DFT results

DFT (r2SCAN) run on V6O13 [C2/m] finished: lattice constant a = 11.866 Å, lattice constant b = 3.656 Å, lattice constant c = 10.131 Å, cell angle β = 100.76 degrees [observed: a = 11.922, b = 3.68, c = 10.138 Å (on the paper's own axes)]
r2SCANh run on InVO4 [Cmcm] finished: lattice constant a = 5.726 Å, lattice constant b = 8.504 Å, lattice constant c = 6.623 Å [observed: a = 5.765, b = 8.542, c = 6.592 Å (on the paper's own axes)]
r2SCAN+D3 run on skutterudite IrSb3 finished: lattice constant a = 9.282 Å [observed: a = 9.247 Å (skutterudite, polycrystal, Rietveld X-ray diffraction)]
DFT (LDA) run on Zn4Si2O7(OH)2·H2O [#44] finished: lattice constant a = 8.292 Å, lattice constant b = 10.646 Å, lattice constant c = 4.964 Å [observed: a = 8.366, b = 10.714, c = 5.113 Å (70 K, diffraction, on the paper's own axes)]
DFT (LDA) run on D8₈ Mn5Si3 finished: lattice constant a = 6.605 Å, lattice constant c = 4.490 Å [observed: a = 6.91, c = 4.814 Å (Mn5Si3 type)]
DFT (r2SCAN) run on Co2Sc [#227] finished: lattice constant a = 6.903 Å [observed: a = 6.928 Å (MgCu2 type)]
MS2 run on roquesite (InCuS2) finished: lattice constant a = 5.524 Å, lattice constant c = 11.138 Å [observed: a = 5.523, c = 11.133 Å (diffraction)]
HSE06+D3 run on galena (PbS) [Fm-3m] finished: lattice constant a = 5.871 Å [observed: a = 5.936 Å (galena)]
hybrid DFT (HSE06) run on hcp Hf [P63/mmc] finished: lattice constant a = 3.220 Å, lattice constant c = 5.073 Å [observed: a = 3.195 Å]
r2SCAN+D3 run on chalcostibite CuSbS2 finished: lattice constant a = 6.034 Å, lattice constant b = 3.766 Å, lattice constant c = 14.373 Å [observed: a = 6.018, b = 3.796, c = 14.495 Å (diffraction, on the paper's own axes)]
DFT (PBE) run on Fe3Al [Fm-3m] finished: lattice constant a = 5.740 Å [observed: a = 5.792 Å (BiF3 type (D03))]
PBE0 run on orthorhombic MnGdO3 finished: lattice constant a = 5.906 Å, lattice constant b = 7.387 Å, lattice constant c = 5.329 Å [observed: a = 5.318, b = 5.866, c = 7.431 Å (orthorhombic distorted perovskite (Pbnm), single crystal, Pbnm setting, on the paper's own axes)]
DFT (PBEsol) run on C15 GdFe2 [Fd-3m] finished: lattice constant a = 7.117 Å [observed: a = 7.393 Å (powder, energy-dispersive XRD at zero pressure)]
PBE0 run on Zn3As2 [P42/nmc] finished: lattice constant a = 8.379 Å, lattice constant c = 11.794 Å [observed: a = 8.316, c = 11.76 Å (Zn3P2 type)]
DFT (PBEsol) run on chalcopyrite CdSiAs2 finished: lattice constant a = 5.874 Å, lattice constant c = 10.968 Å [observed: a = 5.884, c = 10.882 Å (chalcopyrite, 298 K)]
DFT (PBEsol) run on fcc Ir [#225] finished: lattice constant a = 3.830 Å [observed: a = 3.839 Å (fcc, synthetic)]
revPBE run on alpha-Al3Y finished: lattice constant a = 6.327 Å, lattice constant c = 4.643 Å [observed: a = 6.276, c = 4.582 Å (Ni3Sn type, single crystal, X-ray diffraction)]
rVV10 run on layered Cs3Sb2I9 finished: lattice constant a = 8.427 Å, lattice constant c = 10.450 Å [observed: a = 8.407, c = 10.399 Å (layered polymorph, 300 K, powder XRD)]
vdW-DF3-opt2 run on Cs2W3O12Te [#173] finished: lattice constant a = 7.362 Å, lattice constant c = 12.294 Å [observed: a = 7.328, c = 12.408 Å (296 K, diffraction)]
revPBE+D3 run on rock-salt UN finished: lattice constant a = 4.814 Å [observed: a = 4.889 Å (face-centred cubic)]
vdW-DF-cx run on full-Heusler VRu2Si finished: lattice constant a = 5.884 Å
r2SCAN+D4 run on rutile TiO2 finished: lattice constant a = 4.584 Å, lattice constant c = 2.950 Å [observed: a = 4.59 Å (tP6)]
vdW-DF-cx run on IrAs3 [Im-3] finished: lattice constant a = 8.502 Å [observed: a = 8.467 Å (skutterudite, 298 K)]
B3LYP run on YCrO4 [I41/amd] finished: lattice constant a = 7.167 Å, lattice constant c = 6.276 Å [observed: a = 7.112, c = 6.251 Å (diffraction)]
vdW-DF3-opt2 run on CuCdSe2O6 [#14] finished: lattice constant a = 7.568 Å, lattice constant b = 10.421 Å, lattice constant c = 7.192 Å, cell angle β = 93.73 degrees
MS2 run on pyrite-type MnTe2 [Pa-3] finished: lattice constant a = 6.801 Å [observed: a = 6.951 Å (pyrite)]
r2SCANh run on FeB-type ThSi finished: lattice constant a = 7.934 Å, lattice constant b = 4.149 Å, lattice constant c = 5.927 Å [observed: a = 7.88, b = 4.15, c = 5.89 Å (diffraction, on the paper's own axes)]
DFT (PBE) run on W2YbLiO8 [#13] finished: lattice constant a = 5.000 Å, lattice constant b = 6.014 Å, lattice constant c = 10.968 Å, cell angle β = 114.80 degrees
optB86b-vdW run on tetragonal spinel Mn2ZnO4 finished: lattice constant a = 5.706 Å, lattice constant c = 9.273 Å [observed: a = 5.716, c = 9.227 Å (powder, 300 K, time-of-flight neutron diffraction)]
DFT (r2SCAN) run on ferroselite (FeSe2) finished: lattice constant a = 4.781 Å, lattice constant b = 5.756 Å, lattice constant c = 3.582 Å [observed: a = 4.783, b = 5.777, c = 3.579 Å (50 K, diffraction, on the paper's own axes)]
DFT (PBEsol) run on Cu3Ba2NaS5 [#12] finished: lattice constant a = 16.308 Å, lattice constant b = 5.449 Å, lattice constant c = 10.247 Å, cell angle β = 98.47 degrees
r2SCANh run on tetragonal GdC2 finished: lattice constant a = 3.728 Å, lattice constant c = 6.257 Å [observed: a = 3.718, c = 6.275 Å (diffraction)]